Q: What does HSE give for LaGeSe3 (P21/c)?
A: The theoretical smallest valence-to-conduction band separation at the same k-point is 2.50 eV.

Q: What does r²SCAN give for rhombohedral LaNaSe₂ (R3̄m)?
A: The ρ is 4.66 g/cc, the decomposition energy (negative if stable) is -61 meV per atom and the cohesive energy is 4.55 eV/atom.

Q: What does r2SCAN+rVV10 give for orthorhombic ZnCa₃Ge₂ (Pnma)?
A: The magnetic moment is 0.00 Bohr magnetons per atom.

Task: estimate the r²SCAN result for orthorhombic Zn₅Rb₂As₄(100) (Cmcm).
Answer: ionization potential (IP) 2.67 eV

Q: What does r2SCANh give for triclinic Be₈OsMg₇Si₁₆P₃₂ (P1)?
A: The formation energy is -0.41 eV/atom.

Task: estimate the r²SCAN result for Dy2Sn2O7 (Fd-3m).
Answer: formation energy -2.87 eV/atom
Measurements on it find a formation enthalpy of -3072 kJ/mol, or -2.894 eV/atom (drop solution calorimetry with the oxides' enthalpies).

Task: estimate the r²SCAN result for tetragonal Nb₂Ti₂SrO₆ (P4/mmm).
Answer: ρ 5.75 g/cc, decomposition energy (negative if stable) 30 meV per atom, cohesive energy 6.59 eV/atom and DOS at EF 0.15 per eV per atom

Q: What does r2SCAN+rVV10 give for trigonal Bi₄Sb₂Se₉ (P3̄m1)?
A: The ρ is 6.98 g/cc, the decomposition energy (negative if stable) is 8 meV per atom and the cohesive energy is 3.05 eV/atom.